ordered Sn$_{1.5}$Ge$_{1.5}$N$_{4}$ [C2] by DFT-r2SCAN → a-axis lattice constant 10.03 Å, b lattice parameter 7.192 Å, length of lattice vector c 7.012 Å
sodium telluride, (110) surface slab, about 8 Å thick, with Ag for the outermost Na by HSE06@PBE → ionization potential (IP) 5.8 eV
β-Ga2O3 [C2/m], (100) surface, 11.9 Å film by DFT-PBE → conduction band minimum below the vacuum level 4.8 eV; vs expt.: electron affinity = 4 eV (single crystal, (100) face, photoemission spectroscopy)
B27 iron monoboride by DFT (LDA) → D(E) averaged from about 0.2 eV below to about 0.2 eV above E$_{F}$ 0.832 states/eV per atom, spin polarization ratio near the Fermi energy -77.27 %, largest atomic spin magnetic moment 1.112 μB; vs expt.: ordered moment = 1.1 μB (for Fe, 4 K, magnetisation)
BiSbSe$_{2}$Te, neutral selenium-site vacancy (next to 2 Bi and 1 Sb) in a sheet, 20-atom cell by HSE06@PBE → conduction band minimum below the vacuum level 4.4 eV
ordered Ta$_{0.5}$Nb$_{0.5}$WSi$_{4}$ [P-1] by DFT-r2SCAN → theoretical band gap 0.0 eV
CaSc$_{2}$ZrO$_{6}$(010) slab [P2$_{1}$/c], 5.1 Å film by DFT-PBEsol → ionization potential (IP) 5.2 eV
NaAu$_{2}$CdGe$_{2}$ [Imm2] by DFT-PBE → D(E) averaged from about 0.2 eV below to about 0.2 eV above E$_{F}$ 0.268 states/eV per atom, Hill-averaged shear modulus G$_{H}$ 15.59 GPa, VRH-averaged elastic modulus E 42.23 GPa
KNiS$_{2}$(001) slab [C2/c], 5.1 Å film by DFT-PBE → E$_{vac}$ − E$_{F}$ 4.8 eV
BiSb$_{3}$Se$_{2}$Te$_{4}$ [Cm], two-dimensional structure, 3 layers by PBE+D3(BJ) (remark: doubtful) → conduction band minimum below the vacuum level 4.4 eV
PrNi2B2C [I4/mmm], (100) surface, 3.6 Å film by DFT-PBEsol → mean nearest-neighbor separation 1.803 Å, height difference between the highest and lowest nuclei in the film 1.853 Å, minimum nearest-neighbour distance 1.467 Å
orthorhombic lead fluoride(010) slab, 5.8 Å film by DFT-PBEsol → mean nearest-neighbor separation 2.374 Å, height difference between the highest and lowest nuclei in the film 3.930 Å, minimum nearest-neighbour distance 2.302 Å
wurtzite InP [P63mc], Ge substituting for P, 25% Ge by DFT-PBEsol (remark: doubtful) → total spin magnetic moment of the cell 0.050 μB, largest atomic spin magnetic moment 0.010 μB
Si$_{6}$Ge$_{3}$CSn$_{2}$ [P1], neutral germanium-site vacancy (next to 1 C), 36-atom cell, from the pure elements by DFT-PBEsol → defect formation energy 0.8 eV
hafnium ditelluride [P-3m1], neutral hafnium-site vacancy, 27-atom cell, Hf-rich by PBE+D3(BJ) → defect formation energy 4.2 eV
ordered GaSe$_{0.5}$S$_{0.5}$ [R3m], two-dimensional structure, 1 layer by PBE+D3(BJ) (remark: doubtful) → ionization potential (IP) 6.2 eV
ZnFe$_{2}$HfO$_{6}$ [R3], neutral zinc-site vacancy, 40-atom cell by DFT-PBE → mean radial displacement of the defect's first coordination shell (positive outward) 0.131 Å, largest displacement of a host atom 0.254 Å
silver indium telluride [R3m], neutral indium-site vacancy, 28-atom cell, from the pure elements by DFT-PBE → defect formation energy 1.5 eV
PtPdGeSi [Pmc2$_{1}$] by SevenNet-l3i5 (machine-learned potential) → cell volume per atom 16 Å³ per atom
ordered CdSe$_{0.4}$Te$_{0.6}$(010) slab [Cm], 6.9 Å film by DFT-PBE → E$_{surf}$ 0.2 J/m2
Co$_{2}$ZrSi$_{2}$(100) slab [I4/mmm], 3.7 Å film by PW91 → E$_{vac}$ − E$_{F}$ 4.7 eV
niobium diselenide [P6$_{3}$/mmc], neutral niobium self-interstitial, 36-atom cell by vdW-DF-C09 → D(E) averaged from about 0.4 eV below to about 0.4 eV above E$_{F}$ 0.571 states/eV per atom
In$_{2}$AlP$_{2}$As(010) slab [Cm], 10.3 Å film by DFT-r2SCAN → conduction band minimum below the vacuum level 4.1 eV
CaAu$_{2}$Cd [Fm-3m], zinc replacing gold, 1 in 16 by DFT-PBEsol → substitutional energy 0.7 eV
SrVN$_{2}$ [P2$_{1}$/c] by SevenNet-l3i5 (machine-learned potential) → cell volume per atom 15 Å³ per atom
BeFeNiSi, (110) surface slab, about 8 Å thick, with Mg for the outermost Be by DFT-PBE → E$_{vac}$ − E$_{F}$ 3.3 eV
ordered AlAs$_{0.75}$Sb$_{0.25}$ [Pmm2], selenium replacing antimony, 1 in 4 by DFT-PBEsol → substitutional energy -0.4 eV
Bi2Se [P-3m1] by vdW-DF (remark: doubtful) → D(E) averaged from about 0.4 eV below to about 0.4 eV above E$_{F}$ 0.453 states/eV per atom
fcc titanium, neutral nitrogen at an interstitial site, 27-atom cell by DFT-r2SCAN → D(E) averaged from about 0.4 eV below to about 0.4 eV above E$_{F}$ 1.421 states/eV per atom
C40 chromium disilicide(0001) slab [P6$_{2}$22], 10.6 Å film by BLYP (remark: doubtful) → E$_{vac}$ − E$_{F}$ 3.9 eV; vs expt.: CrSi2 (P6222): work function = 3.78 eV
LaLuO3 [P3m1], (11-20) surface, 5.6 Å film by DFT-PBEsol → ionization potential (IP) 4.0 eV
hafnium silicate(100) slab [P-42$_{1}$m], 6.7 Å film by revTPSS → conduction band minimum below the vacuum level 4.1 eV